First-principles data

In2TeSe (Cm), freestanding sheet, 1-layer slab by vdW-DF-cx => calculated direct gap Eg,dir 1.580 eV
rock-salt PbTe(001) slab, 13.1 Å thick by PBE+SOC => calculated direct gap Eg,dir 0.527 eV; vs measured: bulk PbTe (rocksalt, Fm-3m): smallest direct gap = 0.32 eV (300 K)
MgCdCl2Br2 (Cm) by hybrid DFT (HSE06) => calculated direct gap Eg,dir 4.831 eV
W2S3Se (Cm) by HSE06@PBE => calculated direct gap Eg,dir 2.043 eV
GeSiO4(001) slab (P21), 14.1 Å thick by PBE0@PBE => calculated direct gap Eg,dir 5.634 eV
HgPSe3 (C2/c), sheet, 2 layers by PBE+D3(BJ) => calculated direct gap Eg,dir 1.163 eV
B1 YN by HSE06@PBE => calculated direct gap Eg,dir 1.734 eV; vs measured: smallest direct gap = 1.45 eV (powder, optical absorption edge)
CdO (F-43m), (110) surface, 7.3 Å film by RPBE+D3 => calculated direct gap Eg,dir 0.719 eV; vs measured: bulk CdO (phase not stated): smallest direct gap = 2.28 eV (100 K, thermoreflectance)
wurtzite AlN (P63mc), (10-10) surface, 5.4 Å film by PBE0@PBE => calculated direct gap Eg,dir 4.556 eV; vs measured: bulk AlN (wurtzite, P63mc): band gap = 6.2 eV (298 K)
InSb, (110) slab, ~9 Å thick, outermost Sb replaced by P by hybrid DFT (HSE06) => calculated direct gap Eg,dir 0.968 eV
SiO2 (Pna21), (010) surface, 10.6 Å film by DFT-PBE => calculated direct gap Eg,dir 3.797 eV; vs measured: bulk SiO2 (P42/mnm): optical gap = 8.75 eV (single crystal, 290 K, optical absorption threshold)
In3Ga2P3As2 (Cm) by HSE06@PBE => calculated direct gap Eg,dir 0.806 eV
GaAlO3 (R-3), (0001) surface, 13.3 Å film by HSE06@PBE => calculated direct gap Eg,dir 5.566 eV; vs measured: GaAlO3 (alloy, R-3c): band gap = 6.45 eV (film, XPS energy-loss onset)
Na2ClBr(11-20) slab (R-3m), 11.9 Å thick by DFT (r2SCAN) => calculated direct gap Eg,dir 4.715 eV
SnGe2SeTe2(11-20) slab (P3m1), 8.4 Å thick by HSE06@PBE => calculated direct gap Eg,dir 1.317 eV
zinc-blende SiGe (F-43m), (110) surface, 5.9 Å film, hydrogen-capped by HSEsol => calculated direct gap Eg,dir 2.146 eV
B2NP(11-20) slab (R3m), 7.2 Å thick by rVV10 => calculated direct gap Eg,dir 0.911 eV
Mg2ZnO3, (10-10) film, about 10 Å thick ({211} on the underlying cubic axes), with Ca for the outermost Mg by HSE06@PBE => calculated direct gap Eg,dir 2.128 eV
Sb2Se3 (Pnma), freestanding sheet, 4 monolayers by DFT (r2SCAN) => calculated direct gap Eg,dir 1.052 eV; vs measured: bulk Sb2Se3 (orthorhombic, Pnma): smallest direct gap = 1.17 eV (298 K)
In2SeS (Pmn21), (100) surface, 8.2 Å film by DFT-PBE => calculated direct gap Eg,dir 1.332 eV
Li2NbBiO6 (R-3), (11-20) surface, 10.5 Å film by DFT-PBE => calculated direct gap Eg,dir 0.951 eV
Sn2SSe (Amm2), freestanding sheet, 2 monolayers by r2SCAN+rVV10 (remark: doubtful) => calculated direct gap Eg,dir 1.082 eV
AlSb(110) slab, 8.7 Å thick by DFT-PBE => calculated direct gap Eg,dir 1.222 eV; vs measured: bulk AlSb (F-43m): smallest direct gap = 2.21 eV (298 K)
Ga3PAs2(010) slab (Imm2), 5.9 Å thick by DFT (r2SCAN) => calculated direct gap Eg,dir 1.086 eV
YAlO3 (R-3c) by HSEsol => calculated direct gap Eg,dir 6.784 eV
rutile SnO2 by PBEsol+D3(BJ) => calculated direct gap Eg,dir 0.913 eV; vs measured: band gap = 3.5 eV (n-type electrode)
Sn3S4Se2 (C2/m), freestanding sheet, 2 monolayers by HSE06@PBE => calculated direct gap Eg,dir 1.548 eV
LiSbSe2(010) slab (Cm), 11.4 Å thick by DFT-PBEsol => calculated direct gap Eg,dir 0.617 eV
Ga2TeSe (Cm) by PBE+D3(BJ) => calculated direct gap Eg,dir 0.759 eV; vs measured: GaTe0.5Se0.5 (alloy, monoclinic, C2/m): band gap = 1.8 eV (nanostructure, photoluminescence)
Al2TeSe (R3m), freestanding sheet, 3 monolayers by r2SCAN+rVV10 => calculated direct gap Eg,dir 2.080 eV
GeBi2Te4 (R-3m) by HSE03 => calculated direct gap Eg,dir 0.750 eV; vs measured: band gap = 0.18 eV
Li2TaNbO6 (R-3), (11-20) surface, 5.2 Å film by DFT-PBEsol => calculated direct gap Eg,dir 3.368 eV